Simulation summary

Task: estimate the r2SCAN+rVV10 result for the (10-10) surface of Sc6MnAs2 [P-62m] (6.2 Å film).
Answer: work function 3.11 eV

Q: What does r2SCAN+SOC give for a neutral antimony interstitial (Sb$_{i}$) in trigonal NiAu$_{2}$Sb$_{6}$ [P$\bar{3}$1m] (27-atom cell, from the pure elements) (remark: doubtful: it includes the strain energy of another functional's geometry)?
A: The defect formation energy is 1.08 eV.

Q: What does vdW-DF2 give for La3Co [Pnma]?
A: The calculated band gap is 0.00 eV.
Experiment gives La3Co (Pnma) a band gap of 0 eV (a metal, no gap).

Q: What does BLYP give for the (10$\bar{1}$0) surface plane of trigonal ScRu$_{3}$Sn$_{2}$ [P$\bar{3}$m1] (11.7 Å film)?
A: The density of states within about 0.2 eV of the Fermi level is 0.610 states/eV per atom.